{"compound": "Ba2CdB2O6", "space_group": "C2/m", "system": "+3% uniaxial strain along [010]", "method": "PBEsol", "E(ε) − E(0) [meV atom⁻¹]": 5.722, "uniaxial stress (tension positive) [GPa]": 4.523}
{"compound": "Zn₃CaBa₂O₃S₃", "space_group": "#146", "system": "under biaxial strain of -4.5% in the (0001) plane", "method": "MS1", "calculated VBM–CBM gap [eV]": 3.31}
{"compound": "HgCuAgSiS₄", "space_group": "#82", "method": "HSE06", "effective mass of electrons [m₀]": 0.21}
{"compound": "CuAu-ordered CuInTe2", "space_group": "P-4m2", "method": "HSE12s", "calculated lowest direct band-gap energy E_dir [eV]": 0.921, "experiment": "CuInTe2 (I-42d): band gap = 1.0 eV"}
{"compound": "SrCaAu2Ga2", "space_group": "P-3m1", "system": "+1.5% uniaxial strain along [1-100]", "method": "HSE06", "mean atomic volume [A^3/atom]": 23.5}
{"compound": "Al₂GaInAs₂Sb₂", "space_group": "#3", "method": "MS2", "hole eff. mass (directional harmonic avg.) [m₀]": 0.165}
{"compound": "Mo₃Nb₂Al", "space_group": "#65", "method": "HSE06", "calculated VBM–CBM gap [eV]": 0.00}
{"compound": "Cd2Zn4S3Se3", "space_group": "P3m1", "system": "+0.5% biaxial strain in the (10-10) plane", "method": "PBEsol", "remark": "without LO-TO splitting", "highest-frequency Γ mode without LO–TO splitting [cm^-1]": 318}
{"compound": "Pb₄Se₂STe", "space_group": "#8", "system": "+2% axial strain in the [001] direction", "method": "PBEsol", "E(ε) − E(0) [meV atom⁻¹]": 1.853, "uniaxial stress (tension positive) [GPa]": 1.047}
{"compound": "KBaHf2O6", "space_group": "Fm-3m", "method": "r2SCAN", "remark": "doubtful", "mean nearest-neighbour (NN) spacing [Å]": 2.255, "lattice parameter along the a axis [Å]": 8.330}
{"compound": "MoSrF₆", "space_group": "#87", "system": "-1% axial strain in the [110] direction", "method": "MACE-MPA-0 (machine-learned potential)", "remark": "without LO-TO splitting", "highest-frequency Γ mode without LO–TO splitting [cm^-1]": 591}
{"compound": "TiHfO₄", "space_group": "#11", "method": "MVS", "calculated lowest direct band-gap energy E_dir [eV]": 3.328}
{"compound": "SnNi₆Sb", "space_group": "#187", "method": "SevenNet-l3i5 (machine-learned potential)", "GH [GPa]": 50.19, "E_Hill [GPa]": 136.8, "second-order elastic constant C11 [GPa]": 239.5, "second-order elastic constant C12 [GPa]": 135.9, "second-order elastic constant C13 [GPa]": 124.9, "second-order elastic constant C33 [GPa]": 243.2}
{"compound": "AuCaSrAs", "space_group": "#216", "method": "r2SCAN", "hole eff. mass (directional harmonic avg.) [m₀]": 0.147, "GH [GPa]": 27.11, "E_Hill [GPa]": 69.06, "second-order elastic constant C11 [GPa]": 115.1, "second-order elastic constant C12 [GPa]": 18.85}
{"compound": "CuRu", "space_group": "#38", "method": "r2SCAN", "mass density [g/cc]": 10.82, "mean nearest-neighbour (NN) spacing [Å]": 2.578, "lattice parameter along the a axis [Å]": 4.253, "cell length b [Å]": 7.789, "c [Å]": 4.575, "average Ru-site bond length (12 nearest neighbors) [Å]": 2.616}
{"compound": "PbSi₃Ge₄", "space_group": "#6", "method": "r2SCAN", "lowest Γ-point phonon frequency excluding acoustic modes (imaginary reported as negative) [cm^-1]": 53.89}
{"compound": "MoScN₃", "space_group": "#40", "system": "under biaxial strain of +4.5% in the (100) plane", "method": "r2SCAN", "E(ε) − E(0) [meV atom⁻¹]": 23.71, "average of the two in-plane principal stresses (tension taken as positive) [GPa]": 5.018}
{"compound": "Al₃Cu₂NiHfY₂", "space_group": "#38", "method": "SevenNet-l3i5 (machine-learned potential)", "remark": "without LO-TO splitting", "highest-frequency Γ mode without LO–TO splitting [cm^-1]": 318}
{"compound": "wurtzite-derived Mg₂PN₃", "system": "under biaxial strain of +1% in the (100) plane", "method": "PBEsol", "remark": "without LO-TO splitting", "highest-frequency Γ mode without LO–TO splitting [cm^-1]": 979}
{"compound": "Al₂ZnCuBa₂", "space_group": "#187", "method": "r2SCAN", "ΔHf [eV per atom]": -0.13}
{"compound": "SiP", "space_group": "#166", "system": "under biaxial strain of -1% in the (0001) plane", "method": "PBEsol on HSE06 bands with spin–orbit coupling", "electron mobility averaged over all directions at 300 K [cm² V⁻¹ s⁻¹]": 252.7, "mean μe in the strained plane at 300 K [cm² V⁻¹ s⁻¹]": 200.2, "μe at 300 K (⊥ strained plane) [cm² V⁻¹ s⁻¹]": 357.7}
{"compound": "MgMn6Se5Te2", "space_group": "R3m", "method": "HSE06", "remark": "not the ground state", "calculated VBM–CBM gap [eV]": 1.05}
{"compound": "HgMg₅Se₄Te₂", "space_group": "#156", "method": "SevenNet-0 (machine-learned potential)", "GH [GPa]": 13.78, "E_Hill [GPa]": 37.14, "second-order elastic constant C11 [GPa]": 59.84, "second-order elastic constant C12 [GPa]": 32.94, "second-order elastic constant C13 [GPa]": 29.01, "second-order elastic constant C33 [GPa]": 65.14}
{"compound": "NiNb₃", "space_group": "#223", "method": "HSE06", "lowest Γ-point phonon frequency excluding acoustic modes (imaginary reported as negative) [cm^-1]": 107.2}